Calculated properties

GGA-PBE predicts that FeB-type HfSi in Pnma (-1% biaxial strain in the (001) plane) has a V/N of 16.9 Å³ per atom. Experimentally, unstrained HfSi (Pnma) has a volume of 16.97 Å³/atom (diffraction).
MACE-MPA-0 (machine-learned potential) gives MnNiAs2 in P-3m1 (-1.2% biaxial strain in the (0001) plane) (remark: not the ground state; doubtful: it relaxed to a cell whose proportions differ from the given one's by over 8%) a V/N of 15.3 Å³ per atom.
PET-OMat-S (machine-learned potential) gives Cu2PbO2 in C2/c a V/N of 15.5 Å³ per atom. When it is measured, the volume is 15.08 Å³/atom (diffraction).
GGA-PBEsol predicts that rock-salt SrO in Fm-3m has a V/N of 16.9 Å³ per atom. Experiment gives it a volume of 17.19 Å³/atom (298 K, diffraction).
MACE-MPA-0 (machine-learned potential) gives Mn₂Ta₂O₇ in Fd3̄m, no. 227 (remark: not the ground state) a V/N of 12.7 Å³ per atom.
AM05 gives Rh₃PtNi₂Al₆ in P4mm, no. 99 (-0.75% biaxial strain in the (001) plane) a V/N of 12.8 Å³ per atom.
LAK gives ordered Zr₀.₅Ti₀.₅O₂ in Cmmm, no. 65 (+2% uniaxial strain along [100]) a V/N of 12.0 Å³ per atom.
GFN1-xTB (tight binding) gives GaAl4P5 in Imm2 (at 0.5 GPa) a V/N of 21.5 Å³ per atom.
GGA-PBEsol gives AlCu in P4/mmm, no. 123 a V/N of 13.6 Å³ per atom. Measurements on AlCu (C2/m) find a volume of 14.03 Å³/atom (diffraction).
WC gives LiRhSc₂ in Fm3̄m, no. 225 a V/N of 17.2 Å³ per atom.
MACE-MPA-0 (machine-learned potential) predicts that Ru₂Si₅ in P4/mmm, no. 123 has a V/N of 14.9 Å³ per atom.
rev-vdW-DF2 predicts that 1T-PdSe₂ in P3̄m1, no. 164 has a V/N of 19.9 Å³ per atom. In the lab, PdSe2 (Pbca) shows a volume of 21.20 Å³/atom (diffraction).
GGA-PBEsol predicts that LuScMn₄O₈ in C2/m, no. 12 (remark: not the ground state) has a V/N of 11.9 Å³ per atom.
LDA gives GeBiSbS4 in R3m a V/N of 22.1 Å³ per atom.
GGA-PBE predicts that CuZn₂InSe₄ in I4̄2m, no. 121 (at 1.5 GPa) has a V/N of 23.9 Å³ per atom.
SevenNet-l3i5 (machine-learned potential) gives BaSrHfSnO6 in P4/n a V/N of 14.3 Å³ per atom.